First-principles data

compound  symmetry  case  theory  cell volume per atom [Å³ per atom]  expt.
rutile MgF2  P42/mnm  -  DFT-r2SCAN  11  volume = 10.88 Å³/atom (diffraction)
tetragonal AgH₄WNTe₄  No. 82  -  rev-vdW-DF2  21  -
HgGa4As4Se  R3m  +2.4% uniaxial strain along [1-100]  DFT-PBEsol  24  -
trigonal Mo₂TiSi₂C₅  No. 156  -  DFT-PBEsol  12  -
W  Fd-3m  -  DFT-PBEsol  16  W (Im-3m): volume = 15.85 Å³/atom (298 K, diffraction)
trigonal BiK₂RbCs₃As  No. 156  -  MACE-MPA-0 (machine-learned potential)  49  -
tetragonal Zn₄CsP₂As  No. 123  -  MS0  22  -
monoclinic SnCdAsSb  No. 9  -  DFT-PBEsol  31  -
Hf2Pt2S3Se5  P3m1  -  MACE-MPA-0+D3(BJ) (machine-learned potential)  22  -
tetragonal Zn₅NiTi₂  No. 139  ε_biax = +1% in the (110) plane  PET-OMat-S (machine-learned potential)  14  -
monoclinic POF  No. 4  +2.4% strain applied along the [001] axis  r2SCAN+D3(BJ)  16  -
Cu3AgZn  C2/c  -  DFT-PBEsol  13  -
SnGe3Se3Te  Amm2  -1% biaxial strain in the (100) plane  DFT (LDA)  23  -
Sc2Ni2Zn  Immm  at 6 GPa  DFT-PBEsol  15  -
rhombohedral SnTl₄Se₈  No. 160  -  DFT-PBEsol  29  -
monoclinic AuIrMo  No. 11  -  DFT-HSE06  15  -